Simulation summary

According to DFT-PBEsol, ordered HfGe<sub>0.5</sub>Si<sub>0.5</sub>O<sub>4</sub> (space group I-4) (under 12 GPa) has a dilatation ΔV/V of -4.348 %.
At the PET-OMat-S (machine-learned potential) level, ZrTa2N3 (space group C2/m) shows a volume per atom of 11.2 A^3/atom.
At the DFT-PBE level, ordered In<sub>0.25</sub>Ga<sub>0.5</sub>Al<sub>0.25</sub>P (space group Pm) ((010) plane strained biaxially by +1.5%, remaining dimensions unchanged) shows an average distance from each atom to its closest neighbor of 2.427 Å, a shortest center-to-vertex distance in the Al coordination polyhedron of 2.387 Å and a maximum first-shell bond length around aluminum of 2.466 Å.
At the DFT-r2SCAN level, Zr3Ti2Si3 (space group P63/mcm) shows a mean density of states in a window of roughly ±0.4 eV centred on E<sub>F</sub> of 0.543 states/eV per atom.
At the EAM (force field) level, Ni<sub>2</sub>PtPd (space group C2/m) ((001) in-plane biaxial strain of -3%) shows a volume per atom of 12.6 A^3/atom.
According to DFT-PBE, InGaAlSb<sub>3</sub> (space group P3m1) (remark: doubtful) has a Hill-averaged shear modulus G<sub>H</sub> of 21.31 GPa, an aggregate Young's modulus Y (VRH) of 54.94 GPa, an elastic stiffness constant C<sub>11</sub> of 72.88 GPa, an elastic stiffness constant C<sub>12</sub> of 35.27 GPa, an elastic stiffness constant C<sub>13</sub> of 22.23 GPa and an elastic stiffness constant C<sub>33</sub> of 85.15 GPa.
According to MEAM (force field), Co5Pd (space group Amm2) has a volume per atom of 11.9 A^3/atom.
At the DFT-PBEsol level, NaBaHfBiO<sub>6</sub> (space group F-43m) shows a volume per atom of 14.2 A^3/atom.
At the PBE+rVV10L+U level, CdMnTe<sub>2</sub> (space group Cmmm) shows a largest on-site spin moment of 4.524 μB.
According to DFT-PBEsol, ZnSnO<sub>3</sub> (space group C2/m) has a volume per atom of 13.5 A^3/atom.
At the DFT (LDA) level, TiSiO4 (space group Cmmm) shows a bulk modulus K of 276 GPa.
According to BLYP, CuCrOS (space group Pm) has a largest on-site spin moment of 2.775 μB.
According to DFT-HSE06, cubic BAs (space group F-43m) has a computed E<sub>g</sub>^dir of 4.184 eV. Measurements on it find a smallest direct gap of 4.12 eV (298 K, ellipsometry).
According to DFT-PBEsol, NbVO<sub>5</sub> (space group Cm) has a volume per atom of 12.9 A^3/atom.
According to DFT-r2SCAN, HfWMo2N4 (space group C2/m) has a lattice parameter along the a axis of 12.48 Å, a unit cell dimension b of 2.923 Å, a lattice parameter c of 5.009 Å, a mass density of 12.09 g/cm3, an average distance from each atom to its closest neighbor of 2.183 Å and a β (conventional cell) of 113.4 °.
According to DFT-PBEsol, α-KHF2 (space group I4/mcm) has a volume per atom of 13.3 A^3/atom. In the lab, it shows a volume of 13.68 Å³/atom (diffraction).
At the SevenNet-l3i5 (machine-learned potential) level, CaSnHf<sub>2</sub>O<sub>6</sub> (space group P4/mmm) shows a formation energy of -2.84 eV per atom.
According to PBE0@PBE, KTaO3 (space group R-3) has a computed E<sub>g</sub>^dir of 7.251 eV. When KTaO3 (Pm-3m) is measured, the smallest direct gap is 4.35 eV (single crystal, spectroscopic ellipsometry).
According to PBE+D3(BJ), NbMoS<sub>2</sub>Se<sub>2</sub> (space group P3m1) has a lattice parameter along the a axis of 3.286 Å, a lattice parameter c of 12.30 Å, a mass density of 5.930 g/cm3, an average distance from each atom to its closest neighbor of 2.475 Å, a shortest center-to-vertex distance in the Se coordination polyhedron of 2.539 Å and a maximum first-shell bond length around selenium of 2.584 Å.
At the DFT-r2SCAN level, double perovskite Cs2AgInF6 (space group Fm-3m) (+3% uniaxial strain along [001]) shows a CBM effective mass of 0.45 m0.
At the WC level, 2H-Si<sub>0.5</sub>Ge<sub>0.5</sub> (remark: doubtful: it includes the strain energy of another functional's geometry) shows a total-energy difference E − E_Cm of 2.77 meV atom⁻¹.
At the rev-vdW-DF2 level, ordered W<sub>0.25</sub>Mo<sub>0.75</sub>Se<sub>0.25</sub>Te<sub>1.75</sub> (space group P3m1) (under uniaxial strain of +1.5% in the [11-20] direction) shows a lattice parameter along the a axis of 3.510 Å, a lattice parameter c of 27.80 Å, a mass density of 8.010 g/cm3, an average distance from each atom to its closest neighbor of 2.700 Å, a shortest center-to-vertex distance in the W coordination polyhedron of 2.727 Å and a maximum first-shell bond length around tungsten of 2.740 Å.
According to WC, MgCu2-type YPt<sub>2</sub> has a mean density of states in a window of roughly ±0.2 eV centred on E<sub>F</sub> of 0.584 states/eV per atom.
At the PET-OMat-S (machine-learned potential) level, ordered Ga<sub>0.5</sub>Al<sub>0.5</sub>As<sub>0.5</sub>Sb<sub>0.5</sub> (space group R3m) ((0001) in-plane biaxial strain of +2%) shows an energy relative to the unstrained structure of 7.267 meV atom⁻¹ and an average in-plane stress (σ<sub>xx</sub> + σ<sub>yy</sub>)/2 (tensile > 0) of 2.114 GPa.